Calculated properties

[r²SCAN] N1 Sc3 Se1 [Cmcm, #63]: real part of the dielectric constant at a wavelength of 633 nm = -0.98, Im(ε) at 633 nm = 11
[r²SCAN] Te4 V3 [C2/m, #12]: average imaginary part of the interband relative permittivity (800–2500 nm) = 10
[r2SCAN+rVV10] C10H15NO [P21, #4]: oxygen electric field gradient (V_zz) = 15.6 ×10²¹ V/m², EFG asymmetry parameter η at the O site = 0.93, abs(C_Q) for O = 9.68 MHz, highest nuclear quadrupole resonance frequency of oxygen = 2.59 MHz, nitrogen electric field gradient (V_zz) = -9.78 ×10²¹ V/m², EFG asymmetry parameter η at the N site = 0.03
[r²SCAN] Pd2 W1 [I4/mmm, #139]: formation energy from the elements = -0.02 eV/atom
[r²SCAN] In1 Pd1 Sb1 [P42/mmc, #131]: formation energy from the elements = -0.40 eV/atom
[r2SCAN shifted to the HSE06 gap] O7 Pb2 Y2 [Fd-3m, #227]: n(0) = 2.15, high-frequency relative permittivity = 4.64, refractive index at 589 nm = 2.25, direct absorption edge (α = 1 μm⁻¹) = 3.10 eV, calculated offset of the absorption onset above the band gap = 0.78 eV, direct absorption edge (α = 10 μm⁻¹) = 3.55 eV
[r2SCAN+U+rVV10] C4H16Mn2N2O14P2 [P21/c]: elastic stiffness constant C44 = 19.4 GPa, elastic stiffness constant C55 = 15.0 GPa, elastic stiffness constant C66 = 18.1 GPa, elastic stiffness constant C15 = 2.5 GPa, elastic stiffness constant C25 = 1.0 GPa, elastic stiffness constant C35 = 8.0 GPa
[r2SCAN+rVV10] Ba3FeS5 [Pnma]: log-log slope of magnetic moment versus volume = 0.19, K = 45.9 GPa
[r2SCAN+rVV10] Ag1 Ga1 S4 Sn1 [I-4, #82]: energy separation ΔE to the next valence band = 0.00 eV
[r²SCAN] Li5 Np1 S6 [C2/m, #12]: NN Np–S separation = 2.52 Å, NN Li–S separation = 2.57 Å
[r²SCAN] Ti2MnFe3 [R-3m]: imaginary dielectric function ε_2 (interband only) at 3 eV = 15, imaginary dielectric function ε_2 (interband only) at 5 eV = 8.3
[r²SCAN] Ag4 Al1 Mg5 [P4/mmm, #123]: spectral width of the indefinite-permittivity range = 0.00 eV, average imaginary part of the interband relative permittivity (800–2500 nm) = 35
[r2SCAN+rVV10] Hg4CdS5 [P3m1]: mean atoms-in-molecules (AIM) charge on Hg = 0.60 e, mean atoms-in-molecules (AIM) charge on Cd = 0.94 e, mean atoms-in-molecules (AIM) charge on S = -0.66 e
[r²SCAN] low-temperature argyrodite Ag8SnSe6: electron effective mass m* = 0.10 m₀; vs experiment: electron mass 0.2 m_e (300 K, density-of-states mass from Seebeck and Hall data)
[r²SCAN] Ag2 Ga10 Sn1 [Fmmm, #69]: real part of the dielectric constant at a wavelength of 633 nm = -42, Im(ε) at 633 nm = 25
[r2SCAN+U] Mn2Si2O7 [Cmcm]: volume per atom = 12.1 Å³/atom
[r²SCAN] Ge1 Mg3 Rh4 [P4/mmm, #123]: ρ × λ (worst axis) = 14.5 ×10⁻¹⁶ Ω m²
[r²SCAN] Hf2 Li3 Pa1 Se6 [C2/m, #12]: Pa-projected spin moment magnitude from a calculation with spin-orbit coupling = 0.88 Bohr magnetons, Hf-projected spin moment magnitude from a calculation with spin-orbit coupling = 0.34 Bohr magnetons
[r²SCAN] KTP-type potassium germanyl phosphate: formation energy from the elements = -2.24 eV/atom
[r²SCAN] Ca1 Mg2 Zn1 [P4/nmm, #129]: g(E_F) = 0.48 per eV per atom
[r²SCAN] Ag2 Ca1 Sn2 [C2/m, #12]: Ca 3d partial density of states at the Fermi level per eV per Ca atom = 0.27, Ag 4d partial density of states at the Fermi level per eV per Ag atom = 0.077, Sn 5s partial density of states at the Fermi level per eV per Sn atom = 0.040, Sn 5p partial density of states at the Fermi level per eV per Sn atom = 0.52
[r²SCAN] Ba2 N1 O3 Ta1 [Immm, #71]: conduction-band density-of-states effective mass = 1.1 m₀, N_c at 300 K = 2.9e+19 cm⁻³, CB1–CB2 separation = 0.98 eV, effective hole mass = 0.41 m₀, hole density-of-states effective mass = 1.4 m₀, effective density of states in the valence band at 300 K = 4e+19 cm⁻³
[HSE] caesium hexachloroplumbate(IV) [Fm-3m, #225]: calculated smallest direct gap = 2.43 eV, calculated band gap with SOC = 2.44 eV, calculated SOC-corrected minimum direct gap = 2.44 eV
[r2SCAN+SOC] Ag5 Ge1 O4 [P21/c, #14]: magnitude of the valence-band spin splitting = 0.00 meV, k-linear spin-splitting coefficient of the valence band = 0.00 eV Å, spin-orbit-induced spin splitting in the conduction band = 0.00 meV, spin-splitting parameter α of the conduction band = 0.00 eV Å